Simulation summary

Gd2NiZn3 [Pmm2], +1.5% uniaxial strain along [010]
functional: DFT (PBEsol)
magnetic moment: 2.4 μ_B/atom

ordered InP0.2As0.8 [I4/mmm]
functional: DFT (PBEsol)
volume per atom: 22 Å3/atom

ZnTe [P42/mnm]
functional: r2SCAN+D3(BJ)
volume per atom: 30 Å3/atom
measured: ZnTe (F-43m): volume 28.22 Å³/atom (diffraction)

Sc3GaAl2N6 [Cm], -1.6% uniaxial deformation along [001]
functional: r2SCAN meta-GGA
average electron effective mass: 0.78 m_0